TlCdCrCl6(11-20) surface [P312], 6.5 Å thick film by HSE => largest on-site spin moment 2.790 μ_B
PtPd2Ni5 [Pmm2], neutral vacant nickel site (site 4 of 5), 32-atom host supercell by r²SCAN => largest on-site spin moment 0.974 μ_B
Ra2MnF6 [P-3m1] by GGA-PBEsol => largest on-site spin moment 4.521 μ_B
V4O2HF7 [P1] by HSE => largest on-site spin moment 1.994 μ_B
Sr3MoO6 [R-3], neutral vacant oxygen site (site 1 of 2), 40-atom host supercell by HSE (remark: doubtful: two programs disagree under PBEsol) => largest on-site spin moment 0.582 μ_B
CrI3 [R-3] by HSE06+D3(BJ) => largest on-site spin moment 3.325 μ_B; vs experiment: ordered moment 3 μB (for Cr, 4 K, neutron powder diffraction)
MnTe2S6 [C2/m], 2D slab, N = 2 layers by rVV10 => largest on-site spin moment 2.742 μ_B
rhombohedral dysprosium oxyfluoride(0001) surface, 6.3 Å thick film by HSE => largest on-site spin moment 4.913 μ_B